Simulation summary

Within MACE-MPA-0 (machine-learned potential), AlB2GaP4 (space group P-42m, tetragonal) (remark: without LO-TO splitting) is found to have a highest Γ-point phonon frequency of 471 cm-1.

Within PET-MAD-S 1.6 (machine-learned potential), BaCu2S2 (space group I4/mmm) (remark: without LO-TO splitting) is found to have a highest Γ-point phonon frequency of 296 cm-1.

Within PBEsol, Al2As2GaP (space group P3m1, trigonal) (+2% biaxial strain parallel to (0001), zero out-of-plane strain) (remark: without LO-TO splitting) is found to have a highest Γ-point phonon frequency of 384 cm-1.

Within MACE-MPA-0 (machine-learned potential), perovskite F3KNi (+0.75% isotropic strain within the (001) plane) (remark: not the ground state; without LO-TO splitting) is found to have a highest Γ-point phonon frequency of 407 cm-1. Measurements on unstrained F3KNi (Pm-3m) find a highest zone-centre phonon of 448 cm⁻¹ (at room temperature, by infrared reflectivity).

Within revTPSS, rock-salt YAs (space group Fm-3m) (remark: without LO-TO splitting) is found to have a highest Γ-point phonon frequency of 186 cm-1.

InN was studied in PBE+D3 (remark: without LO-TO splitting), where its highest Γ-point phonon frequency equals 551 cm-1. Experimentally, InN (F-43m) has a highest zone-centre phonon of 457 cm⁻¹ (film, Raman scattering).

Within r²SCAN+D3(BJ), MgS (space group P6_3mc, hexagonal) (remark: without LO-TO splitting) is found to have a highest Γ-point phonon frequency of 426 cm-1. When MgS (Fm-3m) is measured, the highest zone-centre phonon is 240 cm⁻¹ (infrared spectroscopy).

pyrochlore Hf2Lu2O7 was studied in MACE-MPA-0 (machine-learned potential) (remark: without LO-TO splitting), where its highest Γ-point phonon frequency equals 800 cm-1.

Within PET-OMat-S (machine-learned potential), CuNiPt (space group P3m1, trigonal) (remark: without LO-TO splitting) is found to have a highest Γ-point phonon frequency of 260 cm-1.

TaNbRe2 (space group P2/m) was studied in PET-MAD-S 1.6 (machine-learned potential) (remark: without LO-TO splitting), where its highest Γ-point phonon frequency equals 221 cm-1.

Within PBEsol, C4MoSi3 (space group P3m1, trigonal) (remark: without LO-TO splitting) is found to have a highest Γ-point phonon frequency of 820 cm-1.

Within PET-MAD-S 1.6 (machine-learned potential), rock-salt InSb (+0.5% [111] uniaxial strain) (remark: without LO-TO splitting) is found to have a highest Γ-point phonon frequency of 98 cm-1. As measured, unstrained InSb (zincblende, F-43m) has a highest zone-centre phonon of 179.6 cm⁻¹ (300 K, polarized micro-Raman).